When orthorhombic CuAgC4N6 (space group Amm2) is calculated with DFT (LDA), the calculated smallest direct gap is 2.515 eV.

When rhombohedral Al3BP4 (space group R3m) is calculated with DFT (r2SCAN), the calculated smallest direct gap is 1.458 eV.

When rhombohedral Ba3As2O8 (space group R-3m) (at the lattice parameters of Ba3Nb2O8) is calculated with HSE12s, the calculated smallest direct gap is 6.333 eV.

When CCl3F3Ge (space group C2/m) (+2% uniaxial strain along [100]) is calculated with DD-r2SCANH, the calculated smallest direct gap is 9.358 eV.

We ran HSE06@PBE on tetragonal YTaO4 (space group P-4m2) (P = 5 GPa) and found that its calculated smallest direct gap is 4.808 eV. In the lab, YTaO4 (C2/c) at ambient pressure shows a band gap of 5.0 eV (transmittance).

When tetragonal ZrSnS4 (space group P-4m2) (-3% strain along [001], no Poisson relaxation) is calculated with SCAN0, the calculated smallest direct gap is 2.724 eV.

When cubic double perovskite Ba2ZnWO6 is calculated with DFT (PBEsol), the calculated smallest direct gap is 3.109 eV.

We ran vdW-DF2 on Ag5FCl4 (space group I4/mmm) and found that its calculated smallest direct gap is 1.345 eV.

We ran hybrid DFT (HSE06) on tetragonal ordered Ba0.8Sr0.2O (space group I4/m) and found that its calculated smallest direct gap is 3.470 eV and its hole mass (harmonic mean over directions) is 0.937 m_e.

When a free-standing 2D crystal of WSeTe is calculated with DFT (LDA) (remark: doubtful: the gap is so narrow that the bands may be crossed or inverted), the calculated smallest direct gap is 0.141 eV.

We ran DD-RSH-CAM on triclinic C7H3ClN2O2 (space group P-1) (+1.6% uniaxial strain parallel to [010]) and found that its calculated smallest direct gap is 5.764 eV.

When orthorhombic ordered Si0.5Ge0.4Sn0.1 (space group Imm2) (P = 4 GPa) is calculated with GW (G₀W₀@HSE06), the calculated smallest direct gap is 0.622 eV.